DFT results

| Crystal | Space group | System | lab value | Theory | Remark | Result |
|---|---|---|---|---|---|---|
| Ga4N2AsSb | Pmm2 | - | - | HSE | - | calculated energy gap 0.00 eV |
| C4H7I2NTe2 | Cc | - | - | GGA-PBEsol | - | calculated smallest valence-to-conduction band gap at the same k-point 1.705 eV |
| Mg7Zn | P-6m2 | uniaxial strain ε = +1% along [1-100] | - | HSE | - | calculated energy gap 0.00 eV |
| C4H8N2OS | P2_1/c | at a pressure of 2 GPa | C4H8N2OS (P21/c) at ambient pressure: volume = 10.29 Å³/atom (298 K, diffraction) | PET-OMAD-S+D3(BJ) (machine-learned potential) | - | volume 8.0 A^3/atom |
| Pb5CdSe3Te3 | P3m1 | - | - | r²SCAN | - | ΔH_f -0.57 eV atom⁻¹ |
| CoPtAs | P4/nmm | - | - | MACE-MPA-0 (machine-learned potential) | doubtful: the cell is unstable against strain in DFT | elastic stiffness constant C11 260.0 GPa; elastic stiffness constant C12 143.7 GPa; elastic stiffness constant C13 179.9 GPa; elastic stiffness constant C33 293.7 GPa; elastic stiffness constant C44 -143.9 GPa |
| Ni2Cu2InBi | P-6m2 | - | - | SOGGA | - | electronic DOS in a window of about ±0.2 eV centered on the Fermi energy 0.292 states/eV per atom |
| SrGa2 | P6/mmm | - | - | MACE-MPA-0 (machine-learned potential) | without LO-TO splitting | highest Γ-point phonon frequency 186 cm-1 |
| Sr2Ca2Sb2Se | I4/mmm | lattice fixed to that of Ba2Ca2Sb2Se | - | WC | - | hole conductivity effective mass (directional harmonic mean) 0.221 m_e |
| C6H4BrNO | P2_1 | - | volume = 11.84 Å³/atom (100 K, diffraction) | LDA | doubtful: it relaxed to a cell whose proportions differ from the given one's by over 8% | volume 10.2 A^3/atom |
| Zr3RuZn2 | P4/mmm | - | - | MACE-MPA-0 (machine-learned potential) | - | volume 18.0 A^3/atom |
| Ti2SnSe6 | C2/m | - | - | LDA | - | electronic DOS in a window of about ±0.2 eV centered on the Fermi energy 0.284 states/eV per atom |